Calculated properties

FeNb5O14 [P1] was studied in DFT-r2SCAN (remark: the magnetic order is undecided), where its max. atomic moment equals 3.80 Bohr magnetons, its μ$_{0M}$ equals 0.07 T and its magnetic energy difference ΔE = E$_{other}$ − E$_{FM}$ (lowest-energy other order) equals -68 meV per magnetic atom.
Fe$_3$InO$_6$ [Cm] was studied in r2SCAN+U, where its max. atomic moment equals 3.88 Bohr magnetons, its μ$_{0M}$ equals 0.52 T and its magnetic energy difference ΔE = E$_{other}$ − E$_{FM}$ (lowest-energy other order) equals -134 meV per magnetic atom.
In experiments on NaCrTe2 (P-3m1), the saturation moment per atom is 0.65 μB (single crystal, in a saturating field, 2 K, SQUID magnetometry). NaCrTe$_2$ [P6$_3$/mmc] was studied in DFT-r2SCAN, where its max. atomic moment equals 3.22 Bohr magnetons, its μ$_{0M}$ equals 0.00 T and its magnetic energy difference ΔE = E$_{other}$ − E$_{FM}$ (lowest-energy other order) equals -2 meV per magnetic atom.
Y$_2$Cr$_3$Sn$_5$ [P4/mmm] was studied in DFT-r2SCAN (remark: the magnetic order is undecided), where its max. atomic moment equals 3.75 Bohr magnetons, its μ$_{0M}$ equals 0.25 T, its spin polarization ratio at the Fermi energy (absolute value) equals 13 % and its magnetic energy difference ΔE = E$_{other}$ − E$_{FM}$ (lowest-energy other order) equals -408 meV per magnetic atom.
Within r2SCAN+rVV10, CrP$_2$N$_5$ [C2/m] is found to have a max. atomic moment of 2.76 Bohr magnetons, a μ$_{0M}$ of 0.00 T and a magnetic energy difference ΔE = E$_{other}$ − E$_{FM}$ (lowest-energy other order) of -167 meV per magnetic atom.
V3In2Sn5 [Cmce] was studied in DFT-r2SCAN, where its max. atomic moment equals 2.25 Bohr magnetons, its μ$_{0M}$ equals 0.00 T and its spin polarization ratio at the Fermi energy (absolute value) equals 0.00 %.
Within r2SCAN+rVV10, HgNbSe$_3$ [P1] (remark: the magnetic order is undecided) is found to have a max. atomic moment of 0.55 Bohr magnetons, a μ$_{0M}$ of 0.08 T, a spin polarization ratio at the Fermi energy (absolute value) of 54 % and a magnetic energy difference ΔE = E$_{other}$ − E$_{FM}$ (lowest-energy other order) of 3 meV per magnetic atom.
Fe$_2$PdSe$_3$ [Cmme] was studied in r2SCAN+rVV10, where its max. atomic moment equals 2.99 Bohr magnetons, its μ$_{0M}$ equals 0.00 T, its spin polarization ratio at the Fermi energy (absolute value) equals 0.00 % and its magnetic energy difference ΔE = E$_{other}$ − E$_{FM}$ (lowest-energy other order) equals -255 meV per magnetic atom.
Within DFT-r2SCAN, Co$_5$Pd$_3$ [Cmmm] is found to have a max. atomic moment of 2.15 Bohr magnetons, a μ$_{0M}$ of 1.23 T, a spin polarization ratio at the Fermi energy (absolute value) of 71 % and a magnetic energy difference ΔE = E$_{other}$ − E$_{FM}$ (lowest-energy other order) of 54 meV per magnetic atom.
Ca$_3$LaMnBi$_5$ [Amm2] was studied in DFT-r2SCAN, where its max. atomic moment equals 4.27 Bohr magnetons, its μ$_{0M}$ equals 0.00 T, its spin polarization ratio at the Fermi energy (absolute value) equals 2 % and its magnetic energy difference ΔE = E$_{other}$ − E$_{FM}$ (lowest-energy other order) equals -166 meV per magnetic atom.
Within DFT-r2SCAN, Ba$_4$Os$_3$O$_{12}$ [R$\bar{3}$m] (remark: the magnetic order is undecided) is found to have a max. atomic moment of 1.10 Bohr magnetons, a μ$_{0M}$ of 0.00 T and a spin polarization ratio at the Fermi energy (absolute value) of 0.00 %.
Within DFT-r2SCAN, Mn$_2$Pd$_6$B [P4/mmm] is found to have a max. atomic moment of 4.34 Bohr magnetons, a μ$_{0M}$ of 0.84 T, a spin polarization ratio at the Fermi energy (absolute value) of 52 % and a magnetic energy difference ΔE = E$_{other}$ − E$_{FM}$ (lowest-energy other order) of 29 meV per magnetic atom.
Fe3O5 [C2/c] was studied in r2SCAN+U, where its max. atomic moment equals 3.89 Bohr magnetons, its μ$_{0M}$ equals 0.57 T, its spin polarization ratio at the Fermi energy (absolute value) equals 100 % and its magnetic energy difference ΔE = E$_{other}$ − E$_{FM}$ (lowest-energy other order) equals -143 meV per magnetic atom.
Mn$_3$BC [Cmcm] was studied in DFT-r2SCAN, where its max. atomic moment equals 2.56 Bohr magnetons, its μ$_{0M}$ equals 1.79 T, its spin polarization ratio at the Fermi energy (absolute value) equals 28 % and its magnetic energy difference ΔE = E$_{other}$ − E$_{FM}$ (lowest-energy other order) equals 38 meV per magnetic atom.
Fe$_4$Al$_2$O$_9$ [P$\bar{3}$c1] was studied in DFT-r2SCAN, where its max. atomic moment equals 3.74 Bohr magnetons, its μ$_{0M}$ equals 0.00 T and its magnetic energy difference ΔE = E$_{other}$ − E$_{FM}$ (lowest-energy other order) equals -301 meV per magnetic atom.
Within r2SCAN+U, Li2SnV2O6 [Pnma] is found to have a max. atomic moment of 1.52 Bohr magnetons, a μ$_{0M}$ of 0.00 T and a magnetic energy difference ΔE = E$_{other}$ − E$_{FM}$ (lowest-energy other order) of -34 meV per magnetic atom.
CrSnS$_2$ [R$\bar{3}$m] was studied in DFT-r2SCAN, where its max. atomic moment equals 2.66 Bohr magnetons, its μ$_{0M}$ equals 0.00 T, its spin polarization ratio at the Fermi energy (absolute value) equals 0.00 % and its magnetic energy difference ΔE = E$_{other}$ − E$_{FM}$ (lowest-energy other order) equals -10 meV per magnetic atom.
Zn$_3$CoTaN$_4$ [Pm] was studied in DFT-r2SCAN, where its max. atomic moment equals 1.79 Bohr magnetons and its spin polarization ratio at the Fermi energy (absolute value) equals 42 %.
MoMn$_3$As$_3$ [P$\bar{1}$] was studied in r2SCAN+rVV10, where its max. atomic moment equals 3.86 Bohr magnetons, its μ$_{0M}$ equals 0.72 T, its spin polarization ratio at the Fermi energy (absolute value) equals 13 % and its magnetic energy difference ΔE = E$_{other}$ − E$_{FM}$ (lowest-energy other order) equals -11 meV per magnetic atom.
Within r2SCAN+rVV10, Cu$_2$OF$_2$ [Fddd] is found to have a max. atomic moment of 0.67 Bohr magnetons, a μ$_{0M}$ of 0.00 T and a magnetic energy difference ΔE = E$_{other}$ − E$_{FM}$ (lowest-energy other order) of -21 meV per magnetic atom.
Y$_9$C [P6$_3$/mcm] was studied in DFT-r2SCAN, where its max. atomic moment equals 0.45 Bohr magnetons, its μ$_{0M}$ equals 0.26 T and its spin polarization ratio at the Fermi energy (absolute value) equals 57 %.
In experiments on CrF3 (R-3c), the ordered moment is 3 μB (for Cr, 4.2 K). Within r2SCAN+U, chromium(III) fluoride [Pnma] is found to have a max. atomic moment of 2.40 Bohr magnetons, a μ$_{0M}$ of 0.00 T and a magnetic energy difference ΔE = E$_{other}$ − E$_{FM}$ (lowest-energy other order) of -8 meV per magnetic atom.
SnMoO$_4$ [Pmn2$_1$] was studied in r2SCAN+U (remark: the magnetic order is undecided), where its max. atomic moment equals 1.17 Bohr magnetons, its μ$_{0M}$ equals 0.33 T and its magnetic energy difference ΔE = E$_{other}$ − E$_{FM}$ (lowest-energy other order) equals 0.0 meV per magnetic atom.
Within r2SCAN+U+rVV10, MnInO(AsO$_4$) [P2$_1$/c] is found to have a max. atomic moment of 4.27 Bohr magnetons, a μ$_{0M}$ of 0.00 T and a magnetic energy difference ΔE = E$_{other}$ − E$_{FM}$ (lowest-energy other order) of -10 meV per magnetic atom.
Within r2SCAN+U, Fe2TiO5 [Pm] is found to have a max. atomic moment of 3.70 Bohr magnetons, a μ$_{0M}$ of 0.00 T and a magnetic energy difference ΔE = E$_{other}$ − E$_{FM}$ (lowest-energy other order) of -210 meV per magnetic atom.
Within r2SCAN+U, Cu$_3$GeSi$_2$O$_9$ [P2$_1$/m] is found to have a max. atomic moment of 0.74 Bohr magnetons, a μ$_{0M}$ of 0.00 T and a magnetic energy difference ΔE = E$_{other}$ − E$_{FM}$ (lowest-energy other order) of -8 meV per magnetic atom.
Within DFT-HSE06, Cu$_2$Ge$_3$O$_8$ [C2/m] (remark: the magnetic order is undecided) is found to have a max. atomic moment of 0.78 Bohr magnetons, a μ$_{0M}$ of 0.00 T and a magnetic energy difference ΔE = E$_{other}$ − E$_{FM}$ (lowest-energy other order) of -1 meV per magnetic atom.
Within r2SCAN+U, titanium(III) oxide [C2/c] is found to have a max. atomic moment of 0.63 Bohr magnetons, a μ$_{0M}$ of 0.00 T and a magnetic energy difference ΔE = E$_{other}$ − E$_{FM}$ (lowest-energy other order) of -56 meV per magnetic atom.
Within r2SCAN+rVV10, FeNi$_2$Bi [I4/mmm] (remark: the magnetic order is undecided) is found to have a max. atomic moment of 3.18 Bohr magnetons, a μ$_{0M}$ of 0.72 T, a spin polarization ratio at the Fermi energy (absolute value) of 18 % and a magnetic energy difference ΔE = E$_{other}$ − E$_{FM}$ (lowest-energy other order) of 1 meV per magnetic atom.
GaV$_3$Mo$_{16}$S$_{32}$ [P$\bar{4}$3m] was studied in DFT-r2SCAN, where its max. atomic moment equals 1.71 Bohr magnetons, its μ$_{0M}$ equals 0.12 T and its magnetic energy difference ΔE = E$_{other}$ − E$_{FM}$ (lowest-energy other order) equals 9 meV per magnetic atom.
As measured, YbFeO3 (Pnma) has a saturation magnetisation of 0.0143 T (orthoferrite, weak net moment). Within DFT-r2SCAN, orthoferrite YbFeO3 [Pnma] (remark: the magnetic order is undecided) is found to have a max. atomic moment of 3.76 Bohr magnetons, a μ$_{0M}$ of 0.00 T and a magnetic energy difference ΔE = E$_{other}$ − E$_{FM}$ (lowest-energy other order) of -105 meV per magnetic atom.
K$_5$Sr$_3$Nb$_4$Mo$_4$O$_{24}$ [C2] was studied in DFT-r2SCAN (remark: the magnetic order is undecided), where its max. atomic moment equals 0.67 Bohr magnetons, its μ$_{0M}$ equals 0.03 T and its spin polarization ratio at the Fermi energy (absolute value) equals 2 %.